First-principles data

compound	space group	case	functional	atomic volume [Å³/atom]	experimental value
RbMnTe2	I-4m2	-	PET-OMat-S (machine-learned potential)	35.3	-
NaLaSn2O6	Fm-3m	at 10 gigapascals	r²SCAN	12.4	-
Cd6As3Bi	R-3m	-	LDA	25.2	-
MoW2O9	Cmmm	uniaxially strained by +3% along [001]	r²SCAN	15.3	-
BiScO3	P4mm	at 5 GPa	PBEsol	13.5	BiScO3 (C2) at ambient pressure: volume 13.73 Å³/atom (diffraction)
Sc5InN6	P2/m	-	PBEsol	11.4	-
NiAs-type molybdenum mononitride	P6_3/mmc	-	PBE+rVV10L	10.1	MoN (P63mc): volume 10.01 Å³/atom (diffraction)
ordered Sn0.5Ge0.5S0.25Te0.75	Cm	(010)-plane biaxial strain: -1%	PBE	28.3	-
Zr3SiO8	P4/mmm	-	r²SCAN	10.3	-
ordered CoGe0.4Si0.6	P4/mmm	-	PET-OMat-S (machine-learned potential)	11.5	-
wurtzite cadmium(II) selenide	P6_3mc	at 4 gigapascals	SevenNet-l3i5 (machine-learned potential)	27.8	CdSe (P63mc) at ambient pressure: volume 28.05 Å³/atom (diffraction)
bcc elemental iron	-	(001)-plane biaxial strain: +1%	LDA	10.5	unstrained Fe (Im-3m): volume 11.78 Å³/atom (diffraction)
In6As5N	P31m	(0001)-plane biaxial strain: -2.4%	LDA	24.2	-
WCo7	Pmm2	(100)-plane biaxial strain: +1%	PBE	11.5	-
SiO2 (silicon dioxide)	P3_121	(0001)-plane biaxial strain: +1.2%	rigid-ion Morse (force field)	13.0	unstrained SiO2 (P3221): volume 13.03 Å³/atom (diffraction)
AlB2N3	Cmcm	at 8 GPa	rev-vdW-DF2	9.1	-
La2YAl3O9	Cmmm	-	SevenNet-l3i5 (machine-learned potential)	10.8	-
CoNi3Si2	Pmc21	-	r²SCAN	10.6	-
ZnSnO2	P21/m	-	r2SCAN+D3(BJ)	14.7	-
Co9S8	Fm-3m	-1.5% biaxial strain in the (110) plane	MACE-MPA-0 (machine-learned potential)	13.6	unstrained Co9S8 (Fm-3m): volume 14.39 Å³/atom (diffraction)
MgTiO3 (magnesium metatitanate)	P4mm	-	PBEsol	12.2	MgTiO3 (R-3): volume 10.25 Å³/atom (diffraction)
NbWCN	Pmma	-	PBEsol	10.3	-
CsAuCuCl3	Ama2	-	PBE+D4	28.5	-
NbWGeSi3	Cm	at 8 gigapascals	LAK	14.1	-